Computed values

| compound | symmetry | case | method | remark | result | experimental value |
|---|---|---|---|---|---|---|
| As4 Be1 Sn2 Zn1 | No. 82 | fixed BeCdSn₂As₄ cell | Hartree-Fock | - | calculated smallest valence-to-conduction band gap at the same k-point 6.388 eV | - |
| Cd1 S2 Se1 Zn2 | No. 9 | - | HSE | - | ω_max(Γ) of the simulation cell 311.9 cm^-1; alloy formation enthalpy from the Cc parent compounds CdZn₂Se₃ and CdZn₂S₃ 4.525 meV atom⁻¹ | - |
| S1 Se1 Te1 Zn3 | No. 8 | - | r2SCAN+D4 | - | calculated smallest valence-to-conduction band gap at the same k-point 1.627 eV | - |
| strontium orthoplumbate | No. 55 | - | GGA-PBEsol | - | calculated bandgap 1.5 eV | band gap = 1.75 eV (orthorhombic Pbam, powder, 300 K, UV-Vis diffuse reflectance) |
| KCo2P2 | I4/mmm | - | GGA-PBEsol | - | volumetric mass density 4.260 g/cm^3; average nearest-neighbour interatomic distance 2.395 Å; lattice parameter a 3.618 Å; length of lattice vector c 13.04 Å; K-site bond length averaged over the 20 nearest neighbours 3.527 Å | - |
| CuAgAl2Br8 | C2 | - | r2SCAN+D4 | - | ω_max(Γ) of the simulation cell 407.6 cm^-1 | - |
| Na2LiRhH6 | P-3m1 | -1.6% biaxial strain in the (0001) plane | r²SCAN | without LO-TO splitting | highest phonon wavenumber at q = 0 (without LO–TO splitting) 1926 cm^-1 | - |
| Ga4 Rh3 Ru1 | No. 123 | - | GGA-PBEsol | - | elastic stiffness constant C33 341.7 GPa; elastic stiffness constant C44 89.98 GPa; Poisson's ratio (Hill) 0.316; longitudinal wave speed cL in a polycrystal 5.610 km/s; transverse sound velocity vt of the polycrystalline aggregate 2.910 km/s; elastic Debye temperature θD 408.4 K | - |
| Ag1 Cu1 Ge1 Hg1 S3 Te1 | No. 1 | - | HSE12s | doubtful | direction-averaged hole mass mh (harmonic mean) 0.706 m₀ | - |
| ordered Pd₂In₀.₅Ga₀.₅Al₂ | No. 12 | - | optPBE-vdW | - | ΔEf -0.6 eV per atom | - |
| Sr3VAsO8 | R3m | - | r2SCAN+D3(BJ)-ATM | - | relative permittivity εr (electronic contribution, averaged over directions) 3.391; zero-frequency electronic refractive index (directional average) 1.841; ne − no 0.014 | - |
| CsYTeSe | R3m | - | PET-MAD-S 1.6 (machine-learned potential) | - | elastic stiffness constant C44 19.60 GPa; Poisson's ratio (Hill) 0.245; longitudinal wave speed cL in a polycrystal 3.436 km/s; transverse sound velocity vt of the polycrystalline aggregate 1.996 km/s; elastic Debye temperature θD 199.7 K | - |